| Crystal | Symmetry | System | Method | Remark | Result | measured |
|---|---|---|---|---|---|---|
| K3Sr16Sm5As2S22 | Immm, No. 71 | - | r2SCAN+rVV10 | 4f moments left out | magnetization M 0.00 μB/atom | - |
| Ba6Zr4O13 | P4/mmm, No. 123 | - | DFT-r2SCAN | - | G 67 GPa; tensile modulus 165 GPa | - |
| β-SnWO4 | - | - | r2SCAN+U+rVV10 | - | compression modulus 27 GPa | bulk modulus = 22.9 GPa (powder, synchrotron XRD in a diamond-anvil cell) |
| Zr2VMnGe2 | P-4m2, No. 115 | (111) surface | DFT-r2SCAN | - | surface energy γ 1.63 J m-2 | - |
| GaAl2N3 | P6_1, No. 169 | (11-20) surface | DFT-r2SCAN | - | surface energy γ 2.22 J m-2 | - |
| Y4Pd3 | I-43d, No. 220 | - | DFT-r2SCAN | - | ΔE_f -0.74 eV atom⁻¹ | - |
| γ-Ca2SiO4 | - | (121) surface | DFT-r2SCAN | - | surface energy γ 1.19 J m-2 | - |
| PtSn4Te2 | P-3m1, No. 164 | - | DFT-r2SCAN | - | magnetization M 0.00 μB/atom | - |
| NiGe64 | R-3m, No. 166 | interstitial H | r2SCAN, against HSE06's band edges | - | donor CTL below the CB minimum 0.37 eV; energy separation between the deepest defect level and the nearest band edge 0.11 eV; acceptor level above the VBM 0.11 eV; defect formation energy of interstitial hydrogen in the +1 charge state for E_F at the top of the valence band 1.67 eV | - |
| OsIr | Pmma, No. 51 | - | DFT-r2SCAN | - | ΔE_f 0.03 eV atom⁻¹ | - |
| Cu2CdTiS4 | P-42m, No. 111 | - | DFT-r2SCAN | - | average volume per atom 21.1 Å^3/atom | - |
| Ca3SnO | P6_3/mmc, No. 194 | - | DFT-r2SCAN | - | compression modulus 56 GPa | - |